DFT results

[GW (G0W0 from PBE)] Al₂O₃ (aluminum(III) oxide) (No. 148), (0001) biaxial strain, ε = -3%: theoretical lowest direct bandgap = 8.961 eV [expt.: unstrained Al2O3 (α (sapphire), R-3c): band gap = 8.8 eV]
[DFT-LDA] SnCdS₂ (No. 8), same cell size and shape as SnZnS₂: theoretical band-gap energy = 0.57 eV
[PBE+U] AgMnPO₄ (silver manganese phosphate) (No. 2): formation enthalpy = -2.13 eV per atom
[r2SCAN meta-GGA] Nb₂CN (No. 6), (100) biaxial strain, ε = -3%: a-axis length = 6.447 Å, cell parameter along the b axis = 3.052 Å, unit-cell edge length c = 8.666 Å, crystallographic density Dx = 8.251 g/cm^3, mean nearest-neighbour distance = 2.152 Å, d_max from Nb to its first coordination shell = 2.307 Å
[DFT (PBE)] WMoAl₁₀ (No. 149), biaxially strained by +2% in the (0001) plane, cell otherwise fixed: mean nearest-neighbour distance = 2.770 Å, shortest Al–neighbor distance in the first coordination shell = 2.763 Å, d_max from Al to its first coordination shell = 2.955 Å
[PBE+D3(BJ)] B1 muriate of potash: VRH Poisson's ratio = 0.281, longitudinal wave velocity of the polycrystalline aggregate = 4.229 km/s, transverse elastic wave velocity in the polycrystal = 2.334 km/s, elastic Debye temperature θD = 247.9 K [expt.: Poisson's ratio = 0.278 (NaCl structure, polycrystal, 298 K, Voigt-Reuss-Hill average of single-crystal constants, from single-crystal elastic constants), longitudinal speed of sound = 4.09 km/s, transverse speed of sound = 2.17 km/s (from the shear modulus and density), Debye temperature = 240 K (from measurements near half the Debye temperature)]
[DFT (PBEsol)] Si₅C₄Ge (No. 8), (001) biaxial strain, ε = +1.6%: a-axis length = 10.96 Å, cell parameter along the b axis = 3.207 Å, unit-cell edge length c = 8.023 Å, crystallographic density Dx = 3.550 g/cm^3, mean nearest-neighbour distance = 1.955 Å, shortest Ge–neighbor distance in the first coordination shell = 2.300 Å
[DFT (PBE)] SnC₃O₈ (No. 156): formation enthalpy = -0.74 eV per atom
[r2SCAN meta-GGA] Co₂PdNi (No. 11): mean density of states in a window of roughly ±0.2 eV centred on EF = 0.949 states/eV per atom, degree of spin polarisation around EF = -72.26 %, highest spin moment of any atom = 2.032 μ_B
[r2SCAN meta-GGA] Ni₂AgGe (No. 225): elastic constant C44 = 12.75 GPa, VRH Poisson's ratio = 0.472, longitudinal wave velocity of the polycrystalline aggregate = 4.347 km/s, transverse elastic wave velocity in the polycrystal = 1.004 km/s, elastic Debye temperature θD = 145.6 K
[HSE06@PBE] zinc-blende carborundum, ε = +2.4% along [001], all other strain components zero: theoretical lowest direct bandgap = 5.731 eV [expt.: unstrained SiC (3C, F-43m): smallest direct gap = 6.0 eV (298 K)]
[r2SCAN meta-GGA] MgHgS₂ (No. 160), (0001) biaxial strain, ε = +3%: a-axis length = 4.231 Å, unit-cell edge length c = 19.44 Å, crystallographic density Dx = 4.777 g/cm^3, mean nearest-neighbour distance = 2.501 Å, shortest Hg–neighbor distance in the first coordination shell = 2.580 Å, d_max from Hg to its first coordination shell = 2.587 Å
[PBE0@PBE] InGaAl₂N₄ (No. 156), +2% [0001] uniaxial strain: theoretical lowest direct bandgap = 2.766 eV
[r2SCAN meta-GGA] SnSiGe₂ (No. 160), ε = +2.4% along [0001], all other strain components zero: theoretical band-gap energy = 0.00 eV
[rigid-ion Morse (force field)] MgZnSi₂O₆ (No. 8), +1% [010] uniaxial strain: atomic volume = 10.1 Å3/atom
[DFT (PBE)] HgCd₂S₂Se (No. 156) (remark: doubtful): elastic constant C44 = 12.80 GPa, VRH Poisson's ratio = 0.367, longitudinal wave velocity of the polycrystalline aggregate = 3.460 km/s, transverse elastic wave velocity in the polycrystal = 1.586 km/s, elastic Debye temperature θD = 176.0 K
[rigid-ion Morse (force field)] GeSi₂O₆ (No. 5): atomic volume = 13.7 Å3/atom
[PET-MAD-S 1.6 (machine-learned potential)] CdCaF₄ (No. 65): formation enthalpy = -3.32 eV per atom
[PBE+D3] HgPbF₆ (No. 123): mean density of states in a window of roughly ±0.2 eV centred on EF = 0.128 states/eV per atom
[mBJ] ScCu2InO4 (P-3m1): theoretical band-gap energy = 1.03 eV
[GFN1-xTB (tight binding)] Ge₃C (No. 156): bulk modulus K = 95 GPa
[DFT (PBEsol)] beta-Fe₂PO₅, ε = +1% along [110], all other strain components zero: mean density of states in a window of roughly ±0.4 eV centred on EF = 0.532 states/eV per atom, highest spin moment of any atom = 3.551 μ_B, strain energy Es = 0.970 meV per atom, axial stress under uniaxial loading (tensile positive) = 2.757 GPa [expt.: unstrained Fe2PO5 (Pnma): ordered moment = 4.22 μB (for Fe, the larger of two iron sites, at 12.1 K)]
[r2SCAN meta-GGA] InGa₂Al₃N₆ (No. 8), -0.5% [001] uniaxial strain: atomic volume = 11.5 Å3/atom
[DFT (PBE)] HfSn₃O₈ (No. 6), +0.8% [100] uniaxial strain: d_max from O to its first coordination shell = 2.156 Å, mean transverse strain ε_trans = -0.040 %
[DFT (PBEsol)] Zn4Te3Se (Pm-3m): mean density of states in a window of roughly ±0.2 eV centred on EF = 0.453 states/eV per atom
[r2SCAN meta-GGA] AlB2-type TiB2 (P6/mmm), -2% biaxial strain in the (11-20) plane: mean density of states in a window of roughly ±0.2 eV centred on EF = 0.116 states/eV per atom, strain energy Es = 14.97 meV per atom, mean in-plane stress (negative in compression) = -14.26 GPa
[rev-vdW-DF2] CsCl-type ScPt: formation enthalpy = -1.25 eV per atom [expt.: formation enthalpy = -209.6 kJ/mol]
[DFT (PBE)] GeSi₉ (No. 82): crystallographic density Dx = 2.608 g/cm^3, mean nearest-neighbour distance = 2.372 Å, a-axis length = 8.685 Å, unit-cell edge length c = 5.493 Å, average distance from the Ge site to its 4 nearest neighbors = 2.419 Å
[LDA (VWN)] fcc molybdenum: mean density of states in a window of roughly ±0.2 eV centred on EF = 1.249 states/eV per atom, mean Fermi speed = 5.578 10⁵ m/s
[DFT (PBEsol)] K₂MgTiO₄ (No. 25): a-axis length = 3.018 Å, cell parameter along the b axis = 4.455 Å, unit-cell edge length c = 7.470 Å, crystallographic density Dx = 3.545 g/cm^3, mean nearest-neighbour distance = 2.100 Å
[r2SCAN meta-GGA] hexagonal hafnium diboride: atomic volume = 9.9 Å3/atom [expt.: volume = 9.90 Å³/atom (diffraction)]
[DFT (PBE)] Ca2FeH6 (Fm-3m): Voigt–Reuss–Hill shear modulus = 44.20 GPa, E_Hill = 106.4 GPa, elastic constant C11 = 132.3 GPa, elastic constant C12 = 23.62 GPa, elastic constant C44 = 38.49 GPa